First-principles data

Calculations on Na2MgSn (P63/mmc) with PBEsol yield a lattice constant a of 5.020 Å, a lattice constant c of 9.959 Å, a density of 2.888 g/cm³, a mean distance to the nearest neighbour of 3.090 Å, a shortest distance from Mg to its first shell of neighbours of 2.898 Å and a longest distance from Mg to its first shell of neighbours of 2.898 Å. As measured, Na2MgSn (P63/mmc) has a = 5.049, c = 10.095 Å (single crystal, single-crystal X-ray diffraction). Calculations on Au₂Se₃ (#43) with PBEsol yield a computed band gap of 0.00 eV. Calculations on As₂FeAlO₆ (#160) with PET-OMat-S (machine-learned potential) yield a volume of 12.5 Å³/atom. Calculations on a 2D sheet of ordered PbS₀.₅Se₀.₅ with LAK yield a computed band gap of 1.92 eV. Calculations on FeCoPt (C2/m) (+1% biaxial strain in the (100) plane) with PBEsol yield a longest distance from Fe to its first shell of neighbours of 2.668 Å and a strain normal to the (100) plane of -0.824 %. Calculations on LaLuAl₂O₆ (#121) (+3.6% uniaxial deformation along [001]) with PBE+D3(BJ) yield a mean electron mass of 0.74 m_e. With LDA, we obtain for AgNbO₃ (#63) (remark: doubtful: it includes the strain energy of another functional's geometry) an energy of formation of -2.17 eV/atom. With PBEsol, we obtain for Cu2Ag3Sn (Amm2) (at 1.5 GPa) a volume of 15.8 Å³/atom. With rev-vdW-DF2, we obtain for Ta₂WMoS₈ (#8) (biaxial ε∥ = +2.4%, (001) plane) a computed band gap of 0.00 eV. With SCC-DFTB (tight binding), we obtain for hcp Ag a density of states within about 0.2 eV of the Fermi level of 0.355 states/eV per atom and a mean Fermi velocity of 11.11 10⁵ m/s. With AM05, we obtain for CoAlO₃ (#148) a volume of 8.5 Å³/atom. Calculations on Ag₅InSnSb (#25) (biaxial ε∥ = +1.5%, (001) plane) with PW91 yield a volume of 21.2 Å³/atom. With LAK, we obtain for tetragonal AgO a volume of 14.3 Å³/atom. Measurements on AgO (I41/a) find a volume of 13.31 Å³/atom (diffraction). With PBE, we obtain for Ni₃Sn₂Sb₂ (#12) (+2% equibiaxial strain in (100), other strain components zero) a density of states within about 0.2 eV of the Fermi level of 0.446 states/eV per atom. Calculations on Sr2MgWO6 (I4/m) (at 10 GPa) with PET-OMat-S (machine-learned potential) yield a volume of 12.1 Å³/atom. Calculations on Mg₂NiCd₂Zn (#22) (+2% uniaxial deformation along [100]) with SCAN yield a density of states within about 0.4 eV of the Fermi level of 0.285 states/eV per atom.